{"compound": "Cd6ZnS3Te4", "space_group": "R3m", "method": "r²SCAN", "volume [Å³/atom]": 29.9}
{"compound": "SrPbCl6", "space_group": "R-3", "method": "PET-MAD-S 1.6 (machine-learned potential)", "volume [Å³/atom]": 31.3}
{"compound": "AgAl2S4", "space_group": "P-42m", "system": "+1% biaxial strain in the (001) plane", "method": "r²SCAN+D3(BJ)-ATM", "volume [Å³/atom]": 21.9}
{"compound": "NbIrPb", "space_group": "F-43m", "method": "PET-OMat-S (machine-learned potential)", "volume [Å³/atom]": 21.1}
{"compound": "RuAl2", "space_group": "Cmcm", "method": "HSE", "volume [Å³/atom]": 13.7}
{"compound": "LuNi4Ga2Al", "space_group": "R-3m", "system": "+0.5% biaxial strain in the (10-10) plane", "method": "HSE", "volume [Å³/atom]": 14.0}
{"compound": "MnAu2", "space_group": "I4/mmm", "method": "LDA", "volume [Å³/atom]": 15.5}
{"compound": "SiCl2F3I", "space_group": "Cmce", "system": "at p = 0.5 GPa", "method": "HSE06+D3(BJ)", "volume [Å³/atom]": 21.7}
{"compound": "SrMg2Hg2", "space_group": "I4/mmm", "system": "under biaxial strain of +1.6% in the (100) plane", "method": "r²SCAN", "volume [Å³/atom]": 26.4}
{"compound": "W4IrRhAl6", "space_group": "P-3m1", "method": "PET-OMat-S (machine-learned potential)", "volume [Å³/atom]": 14.7}
{"compound": "RuPd2NiSi4", "space_group": "Pm", "method": "SevenNet-l3i5 (machine-learned potential)", "volume [Å³/atom]": 14.1}
{"compound": "ordered MgP0.5Sb1.5", "space_group": "Cmc21", "method": "GAM", "volume [Å³/atom]": 32.7}
{"compound": "Fe3NiN4", "space_group": "P-43m", "method": "PET-OMat-S (machine-learned potential)", "volume [Å³/atom]": 9.6}
{"compound": "AgNi3In", "space_group": "P-1", "method": "GGA-PBEsol", "volume [Å³/atom]": 13.6}
{"compound": "Rb2SCl4", "space_group": "I4/mmm", "method": "HSE", "volume [Å³/atom]": 33.8}
{"compound": "SrNbPO2", "space_group": "P4/mmm", "method": "LAK", "volume [Å³/atom]": 17.0}
{"compound": "Ta5WCr4", "space_group": "P4/mmm", "system": "at p = 3 GPa", "method": "GGA-PBEsol", "volume [Å³/atom]": 14.6}
{"compound": "MoAsO5", "space_group": "C2/c", "system": "at p = 4 GPa", "method": "r²SCAN", "volume [Å³/atom]": 12.2}
{"compound": "Ir3NiSi2", "space_group": "Ibam", "method": "r²SCAN", "volume [Å³/atom]": 14.3}
{"compound": "La3RhZn3Sn2", "space_group": "P-62m", "method": "GGA-PBEsol", "volume [Å³/atom]": 23.1}
{"compound": "BaBiS3", "space_group": "Pm-3m", "method": "HSE", "volume [Å³/atom]": 28.0}
{"compound": "PdSn4", "space_group": "Ccce", "system": "+3% biaxial strain in the (001) plane", "method": "r²SCAN", "volume [Å³/atom]": 24.8, "experimental value": "unstrained PdSn4 (Ccce): volume 23.55 Å³/atom (diffraction)"}
{"compound": "YRh2GaGe", "space_group": "P4/nmm", "method": "GGA-PBEsol", "volume [Å³/atom]": 17.2}
{"compound": "TaPbSe2", "space_group": "P63/mmc", "method": "GGA-PBEsol", "volume [Å³/atom]": 23.7, "experimental value": "TaPbSe2 (P-6m2): volume 23.96 Å³/atom (diffraction)"}